Crystal & Space group & System & Method & Remark & Result & expt. \\
\hline
orthorhombic Zn$_3$S$_2$Se & Imm2, #44 & - & DFT-HSE06 & - & volume 21.0 Å3/atom & - \\
orthorhombic PtCuPTe$_2$ & Cmc2$_1$, #36 & - & DFT-HSE06 & - & calculated bandgap 0.00 eV & - \\
tetragonal HfTa$_3$Ga$_4$Sb$_4$ & I4mm, #107 & - & DFT-HSE06 & - & electronic density of states near the Fermi level (within about 0.4 eV) 0.399 states/eV per atom & - \\
trigonal CGe$_9$Si$_2$ & P3m1, #156 & - & DFT-PBEsol & - & K$_0$ 79 GPa & - \\
trigonal LiTlZrF$_6$ & P312, #149 & (0001) in-plane biaxial strain of +1.5% & DFT-r2SCAN & - & strain energy per atom 1.230 meV atom⁻¹; ⟨σ$_∥$⟩ (tension positive) 0.757 GPa & - \\
Rh2O3(II)-type gallia & - & -2% uniaxial strain parallel to [001] & r2SCAN+rVV10 & - & volume 9.2 Å3/atom & unstrained Ga2O3 (C2/m): volume 10.44 Å³/atom (273 K, diffraction) \\
KTaAs2 & I-42d & - & rSCAN & - & volume 33.9 Å3/atom & - \\
monoclinic AlPS$_2$Se$_2$ & C2, #5 & - & PET-OMAD-S+D3(BJ) (machine-learned potential) & doubtful: it relaxed to a cell whose proportions differ from the given one's by over 8%; without LO-TO splitting & ω$_{max}$(Γ) 526 cm⁻¹ & - \\
monoclinic YBiO$_4$ & P2/c, #13 & - & DFT-PBEsol & without LO-TO splitting & ω$_{max}$(Γ) 614 cm⁻¹ & - \\
hexagonal KAgTe & P6$_3$/mmc, #194 & - & DFT-r2SCAN & - & formation energy -0.77 eV per atom & - \\
tetragonal FeIr$_2$Al$_3$ & P4/mmm, #123 & - & MACE-MPA-0 (machine-learned potential) & - & G$_{VRH}$ 125.5 GPa; VRH-averaged elastic modulus E 318.8 GPa; elastic stiffness c11 377.3 GPa; elastic stiffness c12 150.1 GPa; elastic stiffness c13 158.2 GPa; elastic stiffness c33 392.4 GPa & - \\
orthorhombic Rb$_2$NaAgTiSe$_4$ & C222, #21 & P = 4 GPa & DFT-HSE06 & - & calculated bandgap 2.13 eV & - \\
trigonal RbPtO$_6$I & P312, #149 & - & DFT-PBEsol & without LO-TO splitting & ω$_{max}$(Γ) 644 cm⁻¹ & - \\
YRhC2 & Amm2 & - & DFT-r2SCAN & - & volume 13.3 Å3/atom & - \\
B19 MoIr & Pmma & +1% biaxial strain in the (001) plane & DFT-PBEsol & - & longest Ir–neighbour distance in the first coordination sphere 2.782 Å; strain along the (001) plane normal -0.623 % & - \\
orthorhombic PdAg$_5$ & Cmmm, #65 & +2.4% biaxial strain in (100), no Poisson relaxation & DFT-r2SCAN & without LO-TO splitting & ω$_{max}$(Γ) 150 cm⁻¹ & - \\
rhombohedral Hf$_2$InC (hafnium indium carbide) & R3m, #160 & - & DFT-HSE06 & - & volume 17.7 Å3/atom & - \\
trigonal LuIn$_6$GaN$_8$ & P3m1, #156 & - & DFT-r2SCAN & - & calculated smallest direct gap 0.481 eV & - \\
tetragonal CuZn$_2$AlTe$_4$ & I$\bar{4}$2m, #121 & - & PET-OMat-S (machine-learned potential) & - & formation energy -0.41 eV per atom & - \\
rhombohedral HgZn$_2$In$_2$O$_6$ & R3m, #160 & - & BEEF-vdW & doubtful: it includes the strain energy of another functional's geometry & formation energy -1.21 eV per atom & - \\
trigonal Ba$_2$Au & P$\bar{3}$m1, #164 & applied [11$\bar{2}$0]–[0001] shear of +4.5% & PET-OMat-S (machine-learned potential) & without LO-TO splitting & ω$_{max}$(Γ) 104 cm⁻¹ & - \\
trigonal SrBaNI & P$\bar{3}$m1, #164 & - & vdW-DF-cx & - & elastic stiffness c33 94.97 GPa; elastic stiffness c44 27.53 GPa; ν$_H$ 0.270; polycrystalline longitudinal sound velocity 3.927 km s⁻¹; polycrystalline transverse sound velocity 2.204 km s⁻¹; Debye temperature from elastic constants 239.4 K & - \\
HfTiNi2Ge4 & P4mm & at 10 GPa & SCAN & - & electronic density of states near the Fermi level (within about 0.2 eV) 0.621 states/eV per atom & - \\
MoCo5 & Cmmm & - & PBEsol+SOC & - & electronic density of states near the Fermi level (within about 0.2 eV) 1.316 states/eV per atom; largest single-site spin moment (m$_{max}$) 1.093 μB; max. abs. orbital moment on a single atom 0.045 μB & - \\